| Formula | Symmetry | Case | Theory | Remark | Result | experiment |
|---|---|---|---|---|---|---|
| monoclinic Ca2Ag7AuP4 | Pm | - | r2SCAN meta-GGA | - | lattice constant a 7.883 Å; lattice constant b 4.160 Å; lattice constant c 7.979 Å; density 7.337 g/cm³; mean distance to the nearest neighbour 2.604 Å; β of the conventional cell 90.36 ° | - |
| CaCoCuSi2 | I-4m2 | - | r2SCAN meta-GGA | - | lattice constant a 3.970 Å; lattice constant c 9.770 Å; density 4.717 g/cm³; mean distance to the nearest neighbour 2.468 Å | - |
| rhombohedral Ag8In3Bi | R3m | - | r2SCAN meta-GGA | doubtful: the k-mesh, or the interpolation on it, may be too coarse | lattice constant a 5.573 Å; lattice constant c 27.34 Å | - |
| orthorhombic selenium (Se) | Cmme | pressurized to 4.5 GPa | r2SCAN+D3(BJ) | doubtful: the cell's symmetry or starting geometry may have kept it from a lower structure | lattice constant a 4.302 Å; lattice constant b 9.702 Å; lattice constant c 4.261 Å; density 5.899 g/cm³; mean distance to the nearest neighbour 2.221 Å; shortest distance from Se to its first shell of neighbours 2.221 Å | Se (phase not stated) at ambient pressure: density 4.81 g/cm³ (printed as specific gravity) |
| orthorhombic Fe3GaN | Cmcm | - | r2SCAN meta-GGA | - | lattice constant a 2.814 Å; lattice constant b 10.04 Å; lattice constant c 7.684 Å; density 7.688 g/cm³; mean distance to the nearest neighbour 2.043 Å; shortest distance from Ga to its first shell of neighbours 2.466 Å | - |
| Ru4CoPtAl6 | P4/mmm | +0.5% biaxial strain in the (001) plane | r2SCAN meta-GGA | - | lattice constant a 2.998 Å; lattice constant c 17.62 Å; density 8.600 g/cm³; mean distance to the nearest neighbour 2.555 Å; shortest distance from Pt to its first shell of neighbours 2.669 Å; longest distance from Pt to its first shell of neighbours 2.998 Å | - |
| orthorhombic FeCoNi3 | Imm2 | - | GGA-PBEsol | - | lattice constant a 2.448 Å; lattice constant b 3.510 Å; lattice constant c 12.27 Å; density 9.164 g/cm³; mean distance to the nearest neighbour 2.434 Å | - |
| trigonal Fe8CoNi | P3m1 | - | r2SCAN meta-GGA | - | lattice constant a 2.522 Å; lattice constant c 21.50 Å; density 7.914 g/cm³; mean distance to the nearest neighbour 2.512 Å | - |
| rhombohedral Sr3Sb2O8 | R-3m | - | r2SCAN meta-GGA | - | lattice constant a 5.934 Å; lattice constant c 20.27 Å; density 5.114 g/cm³; mean distance to the nearest neighbour 2.009 Å; shortest distance from Sb to its first shell of neighbours 1.867 Å; longest distance from Sb to its first shell of neighbours 1.882 Å | - |
| C5H5NO3 | P-1 | - | r2SCAN+D3(BJ) | - | lattice constant a 4.750 Å; lattice constant b 5.608 Å; lattice constant c 10.16 Å; density 1.638 g/cm³; mean distance to the nearest neighbour 1.167 Å | a = 4.912, b = 5.691, c = 10.464 Å (single crystal, 293 K, single-crystal X-ray diffraction, on the paper's own axes) |
| orthorhombic carbon dioxide (CO2) | Pnma | pressurized to 2 GPa | HSE06+D3 | - | lattice constant a 8.728 Å; lattice constant b 4.988 Å; lattice constant c 3.568 Å; density 1.882 g/cm³; mean distance to the nearest neighbour 1.161 Å; shortest distance from O to its first shell of neighbours 1.161 Å | CO2 (solid, Pa-3) at ambient pressure: density 1.56 g/cm³ (solid) |
| monoclinic tantalum diarsenide (TaAs2) | C2/m | - | r2SCAN meta-GGA | - | lattice constant a 9.371 Å; lattice constant b 3.418 Å; lattice constant c 7.804 Å; density 10.13 g/cm³; mean distance to the nearest neighbour 2.603 Å; β of the conventional cell 119.8 ° | a = 9.329, b = 3.385, c = 7.753 Å (powder XRD, on the paper's own axes), density 10.34 g/cm³ (NbAs2 type, X-ray density, X-ray diffraction) |
| triclinic C6Al2Cl10N2S4 | P-1 | pressurized to 1 GPa | HSE06+D3 | - | lattice constant a 6.903 Å; lattice constant b 7.135 Å; lattice constant c 11.30 Å; density 2.084 g/cm³; mean distance to the nearest neighbour 1.754 Å; shortest distance from Cl to its first shell of neighbours 1.675 Å | C6Al2Cl10N2S4 (P-1): a = 7.202, b = 7.229, c = 11.284 Å (293 K, X-ray diffraction, on the paper's own axes) |
| orthorhombic CaCdCu4O6 | Pmm2 | - | r2SCAN meta-GGA | - | lattice constant a 4.032 Å; lattice constant b 10.11 Å; lattice constant c 3.539 Å; density 5.786 g/cm³; mean distance to the nearest neighbour 1.940 Å; shortest distance from O to its first shell of neighbours 1.867 Å | - |
| trigonal SrCa3Cu4 | P3m1 | under uniaxial strain of +2% in the [1-100] direction | r2SCAN meta-GGA | - | lattice constant a 4.242 Å; lattice constant c 14.48 Å; density 3.449 g/cm³; mean distance to the nearest neighbour 2.740 Å; shortest distance from Sr to its first shell of neighbours 3.173 Å; longest distance from Sr to its first shell of neighbours 3.227 Å | - |
| ScPd5Sb | P4/mmm | - | r2SCAN meta-GGA | - | lattice constant a 4.054 Å; lattice constant c 7.298 Å; density 9.673 g/cm³; mean distance to the nearest neighbour 2.697 Å | - |